{"compound": "Na3InP2", "space_group": "Ibam, No. 72", "system": "-2% equibiaxial strain in (001)", "method": "HSE06", "calculated E_g [eV]": 1.6, "measured": "unstrained Na3InP2 (P21/c): band gap = 1.37 eV (powder, UV-Vis reflectance)"}
{"compound": "TaVSi2P2", "space_group": "P4mm, No. 99", "method": "WC", "average DOS within approximately ±0.4 eV of the Fermi level [states/eV per atom]": 0.255}
{"compound": "LuTaSe4", "space_group": "P2/c, No. 13", "system": "uniaxial strain ∥ [010]: -2%", "method": "PBEsol", "E(ε) − E(0) [meV per atom]": 2.165, "uniaxial stress (tension positive) [GPa]": -1.470}
{"compound": "Pt4SiGe3", "space_group": "Cm, No. 8", "method": "PET-OMAD-S (machine-learned potential)", "B_0 [GPa]": 144}
{"compound": "Cu3AgGe2S4Te2", "space_group": "P1", "method": "PBEsol", "shear modulus (VRH average) [GPa]": 26.59, "Young's modulus E in the Hill approximation [GPa]": 70.85, "ω_max(Γ) of the simulation cell [cm-1]": 378.6, "ΔH_mix relative to Ag2GeS2Te (Imm2) and Cu2GeS2Te (Imm2) [meV per atom]": 3.063, "Voigt-Reuss-Hill Poisson ratio ν_VRH": 0.332, "polycrystalline longitudinal sound velocity [km/s]": 4.435}
{"compound": "Y2MnV3Al4C2", "space_group": "Fmmm", "method": "r2SCAN", "remark": "not the ground state", "lowest optical phonon frequency at Γ (imaginary shown as negative) [cm-1]": 103.8}
{"compound": "InBi", "space_group": "I4/m, No. 87", "method": "MACE-MPA-0 (machine-learned potential)", "formation energy [eV per atom]": 0.0}
{"compound": "In2SSe2", "space_group": "Imm2, No. 44", "method": "LDA", "formation energy [eV per atom]": -0.5}
{"compound": "MgAl2Si2", "space_group": "P-3m1, No. 164", "method": "r2SCAN-L", "V/N [Å³/atom]": 19}
{"compound": "SnTe", "space_group": "Pnma, No. 62", "system": "at a pressure of 3 GPa", "method": "r2SCAN+rVV10", "remark": "without LO-TO splitting", "highest phonon wavenumber at q = 0 (without LO–TO splitting) [cm-1]": 148}
{"compound": "Ac4N2Te3", "space_group": "C2/m, No. 12", "method": "TASK", "direction-averaged hole mass m_h (harmonic mean) [m0]": 1.238}
{"compound": "Pb2Ge2STe3", "space_group": "R3m", "system": "+1.2% biaxial strain in the (0001) plane", "method": "HSE06", "lowest optical phonon frequency at Γ (imaginary shown as negative) [cm-1]": 21.17}
{"compound": "Cd5STe4", "space_group": "R3m, No. 160", "method": "DD-r2SCANH", "calculated E_g [eV]": 1.4}
{"compound": "wurtzite SiC", "method": "GFN1-xTB (tight binding)", "remark": "without LO-TO splitting", "highest phonon wavenumber at q = 0 (without LO–TO splitting) [cm-1]": 712, "measured": "SiC (3C (zinc blende), F-43m): highest zone-centre phonon = 797.5 cm⁻¹ (292 K, FTIR reflectance)"}
{"compound": "CuAgGa2Br8", "space_group": "C2, No. 5", "method": "PBEsol+D3(BJ)", "formation energy [eV per atom]": -0.9}
{"compound": "Mo2NiRh", "space_group": "Pmm2, No. 25", "method": "HSE06", "remark": "doubtful: it includes the strain energy of another functional's geometry", "formation energy [eV per atom]": 0.0}
{"compound": "SrIrGe2", "space_group": "R-3m", "system": "+2.25% biaxial strain in the (0001) plane", "method": "HSE06", "remark": "without LO-TO splitting", "highest phonon wavenumber at q = 0 (without LO–TO splitting) [cm-1]": 184}
{"compound": "TaPt2Se5Te", "space_group": "Cm, No. 8", "method": "r2SCAN+D3(BJ)", "unit-cell parameter a [Å]": 13.53, "unit-cell edge length b [Å]": 3.641, "cell length c [Å]": 8.522, "theoretical density [g/cm3]": 8.955, "average nearest-neighbor distance ⟨d_NN⟩ [Å]": 2.520, "cell angle beta (conventional cell) [degrees]": 104.9}
{"compound": "Zr4Pt3NiGe4", "space_group": "R3m, No. 160", "method": "r2SCAN+rVV10", "calculated E_g [eV]": 1.0}
{"compound": "InTaO4", "space_group": "Cmmm", "method": "r2SCAN", "lowest optical phonon frequency at Γ (imaginary shown as negative) [cm-1]": 26.42}
{"compound": "Sc7InN8", "space_group": "Cmmm", "method": "LDA", "remark": "doubtful: it includes the strain energy of another functional's geometry", "formation energy [eV per atom]": -2.0}
{"compound": "CrSnO4", "space_group": "Cmmm, No. 65", "method": "r2SCAN", "V/N [Å³/atom]": 11}
{"compound": "TaNbAgCl12", "space_group": "P1", "method": "LDA", "remark": "doubtful: it includes the strain energy of another functional's geometry", "formation energy [eV per atom]": -1.3}
{"compound": "MgZnTe2", "space_group": "P-4m2, No. 115", "system": "+0.5% equibiaxial strain in (100)", "method": "LDA", "E(ε) − E(0) [meV per atom]": 0.310, "⟨σ_∥⟩ (tension positive) [GPa]": 0.418}